First-principles data

| formula | symmetry | case | method | remark | result | experimental value |
|---|---|---|---|---|---|---|
| AuCu3-type YPt₃ | - | under biaxial strain of +1% in the (001) plane | GGA-PBE | - | V/N 17.6 Å³ per atom | unstrained YPt3 (Pm-3m): volume 16.84 Å³/atom (diffraction) |
| zinc-blende GaN | F-43m | - | GGA-PBEsol | - | Voigt–Reuss–Hill shear modulus 105.2 GPa; polycrystalline Young's modulus (Hill) 265.8 GPa; elastic modulus C11 269.8 GPa; elastic modulus C12 146.8 GPa; elastic modulus C44 150.6 GPa | C11 285 GPa (4.7 K, picosecond acoustics); GaN (F-43m): Young's modulus 293 GPa (film, Berkovich nanoindentation), C12 149 GPa (film, 515 nm, 295 K, surface Brillouin scattering), C44 157.7 GPa (film, 515 nm, 295 K, surface Brillouin scattering); GaN (P63mc): shear modulus 123 GPa (isotropic average of measured elastic constants) |
| B6 Ta1 Ti2 | R3̄m | - | PET-OMAD-S (machine-learned potential) | - | B0 242 GPa | - |
| Al1 B1 N2 | R3m | - | PBE0@PBE | - | calculated energy band gap 5.09 eV | - |
| B1 rubidium fluoride | - | pressurized to 3 GPa | GGA-PBEsol | doubtful | hole effective mass (harmonic mean over directions) 2.217 m0 | - |
| ordered Sc₀.₅In₀.₅N | R3̄m | - | GGA-PBEsol | - | elastic modulus C13 100.7 GPa; elastic modulus C33 374.2 GPa; elastic modulus C44 103.9 GPa; Poisson's ratio (Voigt–Reuss–Hill average) 0.244; polycrystalline P-wave velocity 7.381 km/s; aggregate shear-wave velocity VS 4.295 km/s | - |
| diamond cubic tin | - | under biaxial strain of -1% in the (001) plane | GFN1-xTB (tight binding) | - | V/N 34.2 Å³ per atom | unstrained Sn (Fd-3m): volume 34.19 Å³/atom (diffraction) |
| sodium chloride (NaCl) | - | - | GGA-PBEsol | - | V/N 22.1 Å³ per atom | volume 21.99 Å³/atom (293 K, diffraction) |
| AlB2-type zirconium diboride | - | - | GGA-PBEsol | - | V/N 10.1 Å³ per atom | volume 10.18 Å³/atom (diffraction) |
| Mo2 Nb1 | I4/mmm | - | DFT-LDA | - | Debye temperature from elastic wave velocities 433.9 K | - |
| Mo1 N3 W2 | P6̄m2 | - | PET-MAD-S 1.6 (machine-learned potential) | - | V/N 10.1 Å³ per atom | - |
| Ag3 In1 | P3̄m1 | - | GGA-PBEsol | - | phonon-limited resistivity along the c axis at 300 K 5.001 μΩ-cm; total EPC strength λ 0.320; conduction-electron mean free path at 300 K 19.68 nm | - |
| nickeline (nickel arsenide) | - | - | optB88-vdW | - | V/N 14.9 Å³ per atom | volume 14.07 Å³/atom (diffraction) |
| cesium bromide (CsBr) | Pm3̄m | fixed CsCl cell | HSE06@PBE | - | calculated energy band gap 5.73 eV | unstrained CsBr (CsCl type, Pm-3m): band gap 7.3 eV (mostly low-temperature values) |
| In1 N3 Sc1 Y1 | P3m1 | - | PET-OMAD-S (machine-learned potential) | - | Voigt–Reuss–Hill shear modulus 98.21 GPa; polycrystalline Young's modulus (Hill) 248.7 GPa; elastic modulus C11 335.6 GPa; elastic modulus C12 110.5 GPa; elastic modulus C13 94.31 GPa; elastic modulus C33 324.6 GPa | - |
| diplatinum silicide (Pt₂Si) | I4/mmm | pressurized to 6 GPa | r²SCAN | - | intrinsic resistivity at 300 K 3.9 μΩ-cm | Pt2Si (I4/mmm): resistivity 35.2 μΩ cm (film, 295 K, four-point probe) |
| K4ZnAsP | R3m | - | GGA-PBEsol | - | Voigt–Reuss–Hill shear modulus 8.32 GPa; polycrystalline Young's modulus (Hill) 21.53 GPa; maximum zone-centre vibrational frequency of the computational cell 393.6 cm^-1; mixing energy relative to K₄ZnP₂ and K₄ZnAs₂ in the R3̄m structure 0.867 meV/atom; Poisson's ratio (Voigt–Reuss–Hill average) 0.294; polycrystalline P-wave velocity 3.554 km/s | - |
| C1 N1 V1 W1 | P3m1 | - | MACE-MPA-0 (machine-learned potential) | without LO-TO splitting | top zone-centre optical mode 473 cm^-1 | - |
| ordered Zn₀.₂₅Hg₀.₇₅Te | P4̄3m | - | Stillinger-Weber (force field) | - | V/N 32.3 Å³ per atom | - |
| pyrite FeS2 | Pa-3 | - | PET-OMat-S (machine-learned potential) | - | V/N 13.0 Å³ per atom | volume 13.24 Å³/atom (diffraction) |
| L1₂-ordered AgPt₃ | - | - | GGA-PBEsol | - | elastic modulus C44 98.83 GPa; Poisson's ratio (Voigt–Reuss–Hill average) 0.359; polycrystalline P-wave velocity 4.254 km/s; aggregate shear-wave velocity VS 1.993 km/s; Debye temperature from elastic wave velocities 269.3 K | - |
| B1 Ca3 N3 | P4/mmm | under biaxial strain of -3.6% in the (001) plane | MS2 | - | calculated direct band gap 0.466 eV | - |
| CsCl-type LaZn | Pm-3m | - | GGA-PBEsol | - | ΔEf -0.28 eV per atom | formation enthalpy -60 kJ/mol (give or take 0.053, at 298 K, by solution calorimetry in tin) |
| TiMoN | I41md | - | r²SCAN | - | B0 232 GPa | - |
| ordered Ga₀.₅Al₀.₅N | R3̄m | uniaxially strained by +1.6% along [0001] | PBEsol on HSE06 bands + spin-orbit coupling | - | spherically averaged electron mobility μn (300 K) 514.4 cm²/(V s); μe along the stress axis at 300 K 587.5 cm²/(V s); mean electron mobility transverse to the applied stress at 300 K 477.9 cm²/(V s); isotropically averaged hole mobility (T = 300 K) 37.52 cm²/(V s); longitudinal hole mobility μh (along the stress, T = 300 K) 12.23 cm²/(V s); mean transverse hole mobility μh (⊥ loading axis, T = 300 K) 50.16 cm²/(V s) | Ga0.5Al0.5N (alloy, P63mc): electron mobility 74 cm²/(V s) (film, 4.4e+18 carriers per cm³, n-type, Si-In co-doped); Ga0.5Al0.5N (alloy, wurtzite, P63mc): hole mobility 2.7 cm²/(V s) (film, 2.2e+17 carriers per cm³, p-type, Mg-doped, on AlN/sapphire template) |
| NaI | Fm-3m | - | GGA-PBE | - | Voigt–Reuss–Hill shear modulus 8.33 GPa; polycrystalline Young's modulus (Hill) 21.11 GPa; elastic modulus C11 29.57 GPa; elastic modulus C12 7.92 GPa; elastic modulus C44 6.98 GPa | shear modulus 8.5 GPa (cubic, 293 K, polycrystal average from single-crystal data), Young's modulus 22 GPa, C11 30.1 GPa (at 300 K, on a single crystal), C12 9.15 GPa (NaCl type, single crystal, 298 K, adiabatic), C44 7.42 GPa (NaCl type, single crystal, 298 K) |
| molybdenum (Mo) | - | under biaxial strain of -1.6% in the (001) plane | DFT-LDA | - | density of electronic states g(E) within roughly 0.2 eV on either side of the Fermi level 0.633 states/eV per atom; ⟨vF⟩ 8.100 10⁵ m/s; direction-averaged ωp 9.105 eV; ħω_p,ab 9.108 eV; Drude ħω_p (c-axis component) 9.100 eV; product of resistivity and electron mean free path, averaged over directions 5.623 10⁻¹⁶ Ω m² | Mo (Im-3m): product of resistivity and mean free path 7.7 10⁻¹⁶ Ω m² (film, 295 K, by Fuchs' model, Fuchs-Sondheimer fit of resistivity against thickness); unstrained Mo (Im-3m): plasma energy 5.78 eV (from infrared Drude fit, optical), plasma energy 7.46 eV (by Drude fit to optical constants) |
| carobbiite (potassium fluoride) | - | under biaxial strain of +3% in the (001) plane | PW91 | - | V/N 20.7 Å³ per atom | unstrained KF (Fm-3m): volume 19.11 Å³/atom (diffraction) |
| galena (lead sulfide) | Fm3̄m | - | GGA-PBEsol | - | V/N 25.7 Å³ per atom | volume 25.91 Å³/atom (150 K, diffraction) |
| ordered Sc₀.₅Ga₀.₅N | R3̄m | under biaxial strain of +1% in the (0001) plane | rSCAN | - | E_strained − E_unstrained 3.470 meV/atom; direction-averaged in-plane stress σip (positive for tension) 5.346 GPa | - |
| antiperovskite Ca₃NBi | Pm3̄m | - | HSE03 | - | calculated energy band gap 0.85 eV | - |
| B2 CoAl | Pm-3m | +2% uniaxial strain along [001], other dimensions held | r²SCAN | - | density of electronic states g(E) within roughly 0.2 eV on either side of the Fermi level 0.372 states/eV per atom; direction-averaged ωp 3.772 eV; ħω_p,ab 3.710 eV; Drude ħω_p (c-axis component) 3.894 eV; product of resistivity and electron mean free path, averaged over directions 19.50 10⁻¹⁶ Ω m²; in-plane ρ0 × λ (⊥ c) 21.09 10⁻¹⁶ Ω m² | - |